Calculated properties

Q: What does r²SCAN, of the electrons alone, at long wavelengths give for Na2ZnGeS4 [I-4]?
A: The refractive index is 2.080 and the birefringence is 0.001.

Task: estimate the G0W0 with spin-orbit coupling result for orthorhombic K2SnGeH6 [Pmc21].
Answer: calculated band gap 3.98 eV

Task: estimate the r²SCAN+rVV10 result for monoclinic BiNbO4 [Cc].
Answer: volume 13.9 Å³ per atom
Measurements on BiNbO4 (P-1) find a volume of 13.55 Å³/atom (diffraction).

Q: What does r²SCAN give for monoclinic Pb2(BO3)F [Cm]?
A: The magnetic moment is 0.00 μB per atom.

Task: estimate the r²SCAN result for tetragonal LuPd2Pt [P4/mmm].
Answer: formation energy -0.99 eV per atom

Task: estimate the r²SCAN+rVV10 result for monoclinic SrGeSe2 [Cc].
Answer: density 4.61 g/cm³, energy above competing phases 57 meV/atom and cohesive energy 4.13 eV/atom

Q: What does optB86b-vdW give for HgZnO2 [P-4m2]?
A: The volume is 14.6 Å³ per atom.

Q: What does r²SCAN+rVV10 give for monoclinic InSCl [P21/m]?
A: The density is 4.11 g/cm³, the energy above competing phases is 34 meV/atom and the cohesive energy is 3.39 eV/atom.

Q: What does r²SCAN give for Li2GeI4 [Fmm2]?
A: The least principal strain coefficient in a field along the polar axis is 0.8 pC/N, the largest coupling of a shear thickness vibration is 14.7 %, the largest transverse coefficient e31,f of a clamped film is 0.46 C/m² and the largest harvesting figure e31,f²/ε is 1.0 GPa.

Task: estimate the r²SCAN+rVV10 result for monoclinic ScBrCl4 [C2/c].
Answer: density 2.58 g/cm³ and cohesive energy 3.50 eV/atom

Q: What does r²SCAN give for tetragonal WReAl [I4mm]?
A: The magnetic moment is 0.00 μB per atom.

Q: What does time-dependent LDA give for Li2TcCl6 [P-31m]?
A: The main peak of electron energy loss by TDDFT is 22.7 eV.

Q: What does r²SCAN give for WBeB [P-6m2]?
A: The phonon-limited resistivity at 300 K is 8.2 μΩ cm.

Task: estimate the HSE result for KSbO2 [C2/c].
Answer: magnetic moment 0.00 μB per atom

Task: estimate the HSE06+D3 result for tetragonal Cs2PbI2Br2 [I4/mmm].
Answer: formation energy -1.44 eV per atom

Q: What does PBEsol, at 300 K with vibrations give for orthorhombic LaVTcB6 [Imm2]?
A: The volume at 300 K with vibrations by PBEsol is 10.10 Å³ per atom.